Compound  Symmetry  System  experiment  Functional  Volume [Å³/atom]
Ti₇V₂Sn₂C₆N₂  #164  -  -  r²SCAN  12
Cu₇HgTeI₇  #160  -  -  r²SCAN  29
Nb₇C₆  #148  -  -  GGA-PBEsol  12
CsY₁₀O₁₀  #139  -  -  r2SCAN+rVV10  24
MoSiO5  P4/n  -  -  r2SCAN+U+rVV10  12
MgMo₃N₄  #186  -  -  GGA-PBEsol  10
BaTb₂Se₄  #62  -  -  r²SCAN  29
KZnSiO₂(BO₃)  #82  nonmagnetic calculation  -  r²SCAN  15
SrNiO₃  #182  -  -  r2SCAN+U  14
ZrO₂  #164  -  ZrO2 (P21/c): volume = 11.74 Å³/atom (diffraction)  r2SCAN+rVV10  14
Ba₅Ru₆O₂₄  #2  -  -  r²SCAN  18
ZnSnP2  P-4m2  -  -  r2SCAN+rVV10  22
ScHfPt₂  #225  -  -  r²SCAN  18
ordered InSe₀.₇₅S₀.₂₅  #186  -  -  r2SCAN+rVV10  29
Ti3SnO  Pm-3m  -  -  r2SCAN+rVV10  15
Pd₁₀AgAu₅In₂Sn₂  #12  -  -  r²SCAN  17